First-principles data

Measurements on TbGa2 (P6/mmm) find a volume of 20.25 Å³/atom (diffraction). With DFT (r2SCAN), we obtain for TbGa$_{2}$ in P6/mmm a cell volume per atom of 20.8 Å^3/atom.
With r2SCAN+rVV10, we obtain for CsLiThSe3 in Cmcm a cell volume per atom of 31.1 Å^3/atom.
With r2SCAN+U, we obtain for Rb$_{4}$NpO$_{5}$ in I4 a cell volume per atom of 20.7 Å^3/atom.
Calculations on Ti3Se5 in P-1 with DFT (r2SCAN) yield a cell volume per atom of 21.2 Å^3/atom.
With DFT (r2SCAN), we obtain for HoCuIn in P-62m a cell volume per atom of 20.5 Å^3/atom.
Calculations on C$_{16}$H$_{12}$N$_{4}$S$_{2}$ in P-1 with r2SCAN+rVV10 yield a cell volume per atom of 10.4 Å^3/atom.
Calculations on Ca$_{2}$Au$_{3}$Zn$_{2}$ in C2/m with DFT (r2SCAN) yield a cell volume per atom of 20.5 Å^3/atom.
With DFT (r2SCAN), we obtain for LiSr$_{2}$Pd$_{4}$As$_{3}$ in P-4m2 a cell volume per atom of 19.4 Å^3/atom.
With r2SCAN+rVV10, we obtain for NbSeSBr2 in P-1 a cell volume per atom of 25.4 Å^3/atom.
Calculations on CsRbHfBr$_{6}$ in P-31c with r2SCAN+rVV10 yield a cell volume per atom of 40.9 Å^3/atom.
With DFT (r2SCAN), we obtain for Na$_{2}$CrNpSe$_{4}$ in P2/m a cell volume per atom of 23.9 Å^3/atom.
With DFT (r2SCAN), we obtain for MnPd3 in I4/mmm a cell volume per atom of 14.9 Å^3/atom.
Calculations on Sr2Ni4ZnSb3 in P-4m2 with DFT (r2SCAN) yield a cell volume per atom of 19.7 Å^3/atom.
With r2SCAN+rVV10, we obtain for NaTl$_{2}$NbSe$_{4}$ in I-4 a cell volume per atom of 31.6 Å^3/atom.
Calculations on Ba$_{3}$Pd$_{3}$Al in Cmcm with DFT (r2SCAN) yield a cell volume per atom of 28.3 Å^3/atom.
With DFT (r2SCAN), we obtain for RhPt$_{2}$Zn in P4/mmm a cell volume per atom of 14.4 Å^3/atom.
Calculations on Na2HfWO6 in R-3 with DFT (r2SCAN) yield a cell volume per atom of 12.0 Å^3/atom.
Calculations on La3Ni3Ga in Cmcm with DFT (r2SCAN) yield a cell volume per atom of 21.2 Å^3/atom.
Experiment gives MgGa2 (P63/mmc) a volume of 19.01 Å³/atom (diffraction). With DFT (r2SCAN), we obtain for MgGa$_{2}$ in P6/mmm a cell volume per atom of 18.1 Å^3/atom.
With DFT (r2SCAN), we obtain for Ca$_{6}$Rh$_{2}$Pt in Immm a cell volume per atom of 26.2 Å^3/atom.
Calculations on monoclinic Sr2TiMoO6 in C2/m, No. 12 with r2SCAN+U yield a cell volume per atom of 12.4 Å^3/atom.
With DFT (r2SCAN), we obtain for CrRh$_{2}$O$_{6}$ in P-31m a cell volume per atom of 9.9 Å^3/atom.
Calculations on Rb$_{2}$AlH$_{2}$F$_{3}$ in Cmmm with DFT (r2SCAN) yield a cell volume per atom of 18.0 Å^3/atom.
With DFT (r2SCAN), we obtain for K$_{5}$PaO$_{5}$ in C2/m a cell volume per atom of 19.4 Å^3/atom.
Calculations on ScMgGa$_{4}$ in Immm with DFT (r2SCAN) yield a cell volume per atom of 17.7 Å^3/atom.
Calculations on Sc$_{5}$In$_{3}$ in Cmmm with DFT (r2SCAN) yield a cell volume per atom of 23.0 Å^3/atom.
Measurements on C16H6O8Pb2 (C2/m) find a volume of 11.31 Å³/atom (298 K, diffraction). With r2SCAN+rVV10, we obtain for C$_{16}$H$_{6}$O$_{8}$Pb$_{2}$ in C2/m a cell volume per atom of 10.9 Å^3/atom.
Calculations on YSc$_{2}$Mg$_{5}$ in I4/mmm with DFT (r2SCAN) yield a cell volume per atom of 24.0 Å^3/atom.
With DFT (r2SCAN), we obtain for Ti$_{2}$Si$_{3}$ in Fmmm a cell volume per atom of 14.6 Å^3/atom.
Calculations on Sc$_{3}$Ru$_{2}$Si$_{3}$ in Cmcm with DFT (r2SCAN) yield a cell volume per atom of 16.8 Å^3/atom.
Calculations on MgTiSn(PO4)3 in R3c with r2SCAN+U yield a cell volume per atom of 12.5 Å^3/atom.
Calculations on LaMgPt$_{2}$Ge$_{2}$ in P-3m1 with DFT (r2SCAN) yield a cell volume per atom of 19.5 Å^3/atom.